First-principles data

DFT (PBEsol) predicts that GeN8Si4Zr (#216) has a theoretical smallest direct gap of 3.140 eV.

r2SCAN meta-GGA predicts that Ag3CuI4 (P-43m) (+2.4% biaxial strain in the (110) plane, other dimensions held) has a theoretical smallest direct gap of 1.437 eV.

mBJ predicts that strontium lead zirconium oxide (Sr2PbZrO6) (#123) (pressurized to 4.5 GPa) has a theoretical smallest direct gap of 2.729 eV.

PBE0 predicts that potassium bismuth titanium oxide (KBiTi2O6) (#123) (keeping the KBiHf2O6 lattice) has a theoretical smallest direct gap of 3.847 eV. In the lab, unstrained K0.5Bi0.5TiO3 (alloy, P4mm) shows an optical gap of 3.01 eV (ceramic, direct-gap Tauc plot, UV-visible Tauc plot).

GW (G0W0 from PBE) predicts that rock-salt YN (Fm-3m) has a theoretical smallest direct gap of 1.093 eV. When it is measured, the smallest direct gap is 1.45 eV (powder, optical absorption edge).

GW (G0W0 from PBE) gives O4SiTi (#65) ([100] axis strained uniaxially by -1.5%) a theoretical smallest direct gap of 2.723 eV.

LAK gives half-Heusler HfNiSn (#216) a theoretical smallest direct gap of 1.596 eV.

LAK predicts that AlBIn4N6 (#156) (pressurized to 16 GPa) has a theoretical smallest direct gap of 0.673 eV.

DFT-LDA gives yttrium silver scandium hydride (YAg2ScH8) (#82) a theoretical smallest direct gap of 0.822 eV.

PW91 predicts that strontium zirconium tin oxide (Sr2ZrSnO6) (#123) has a theoretical smallest direct gap of 2.554 eV.

HSE06@PBE gives lead hafnium zirconium oxide (Pb3HfZr2O9) (#156) (under biaxial strain of +1.5% in the (0001) plane) a theoretical smallest direct gap of 4.077 eV.

HSE06@PBE predicts that rock-salt CaSe (#225) has a theoretical smallest direct gap of 4.175 eV. Experimentally, CaSe (Fm-3m) has a smallest direct gap of 4.9 eV.